cubic BaTiO3 (space group Pm-3m) by PET-OMat-S (machine-learned potential) -> volume 13.1 Å³/atom [experimental value: volume = 12.89 Å³/atom (diffraction)]
orthorhombic Ag (space group No. 63) by EAM (force field) -> volume 17.2 Å³/atom [experimental value: Ag (Fm-3m): volume = 17.06 Å³/atom (diffraction)]
triclinic Li2Sb2Se3S (space group No. 1) by PBEsol -> volume 21.9 Å³/atom
orthorhombic MgSn5O6 (space group No. 25) by r2SCAN+D3(BJ) -> volume 17.2 Å³/atom